ordered Cs₀.₅Li₁.₅S in P3̄m1, #164 | PET-OMAD-S (machine-learned potential) | volume per atom: 31 Å³/atom
rocksalt LaS, at 1.5 GPa | PET-OMat-S (machine-learned potential) | volume per atom: 25 Å³/atom [observed: LaS (Fm-3m) at ambient pressure: volume 24.24 Å³/atom (diffraction)]
zincblende TaC | DFT (LDA) | volume per atom: 13 Å³/atom [observed: TaC (Fm-3m): volume 11.04 Å³/atom (diffraction)]
HfOs2 in P63/mmc, +0.75% uniaxial strain along [11-20] | DFT-r2SCAN | volume per atom: 17 Å³/atom
HgSe in P3221 | PET-OMAD-S (machine-learned potential) | volume per atom: 25 Å³/atom [observed: HgSe (F-43m): volume 27.98 Å³/atom (diffraction)]
löllingite-type RuAs₂, at 4 GPa | DFT-PBEsol | volume per atom: 16 Å³/atom [observed: RuAs2 (Pnnm) at ambient pressure: volume 16.61 Å³/atom (diffraction)]
TlScS2 in P63/mmc | SevenNet-0 (machine-learned potential) | volume per atom: 23 Å³/atom
RuIrCo in Imm2, -0.8% uniaxial strain along [001] | PET-OMat-S (machine-learned potential) | volume per atom: 13 Å³/atom
Cd₆S₅Se in P4̄m2, #115 | DFT-PBEsol | volume per atom: 25 Å³/atom
NaAlTe₂ in I4/mcm, #140 | SCAN | volume per atom: 29 Å³/atom
KCuCl₂ in P4/mmm, #123 | SevenNet-l3i5 (machine-learned potential) | volume per atom: 24 Å³/atom
corundum-type In2O3 in R-3c, +3% uniaxial strain along [0001] | DFT-PBEsol | volume per atom: 13 Å³/atom [observed: unstrained In2O3 (R-3c): volume 12.61 Å³/atom (diffraction)]
MgCdGa4O8 in F-43m, -1% uniaxial strain along [110] | DFT-PBEsol | volume per atom: 11 Å³/atom
ordered SnS₀.₅Se₁.₅ in P3̄m1, #164, P-3m1 order with 25% unlike pairs | PET-MAD-S 1.6+D3(BJ) (machine-learned potential) | volume per atom: 25 Å³/atom
InGaSbAs in R3m | DFT-r2SCAN | volume per atom: 29 Å³/atom
Ti3GaN4 in Pm-3m | PET-OMat-S (machine-learned potential) | volume per atom: 10 Å³/atom
Ti₄CdSnC₂ in P6̄m2, #187 | DFT (LDA) | volume per atom: 14 Å³/atom
rocksalt YSb in Fm3̄m, #225 | DFT-PBEsol | volume per atom: 29 Å³/atom [observed: volume 29.28 Å³/atom (diffraction)]
SbAs in R3m, #160 | DFT-PBEsol | volume per atom: 25 Å³/atom [observed: SbAs (R-3m): volume 25.35 Å³/atom (diffraction)]
CsNiI₃ in P6₃/mmc, #194 | MACE-MPA-0 (machine-learned potential) | volume per atom: 40 Å³/atom [observed: volume 36.41 Å³/atom (100 K, diffraction)]
alpha-AgGaO₂ in R3̄m, #166 | DFT-PBEsol | volume per atom: 12 Å³/atom [observed: AgGaO2 (Pna21): volume 13.59 Å³/atom (293 K, diffraction)]
InGaAs2 in P3m1, +0.75% biaxial strain in the (11-20) plane | DFT-r2SCAN | volume per atom: 26 Å³/atom
CrMoO5 in P4/n | PBE+U | volume per atom: 13 Å³/atom
SiO₂ in Ima2, #46 | DFT-PBEsol | volume per atom: 18 Å³/atom [observed: SiO2 (P3121): volume 12.58 Å³/atom (diffraction)]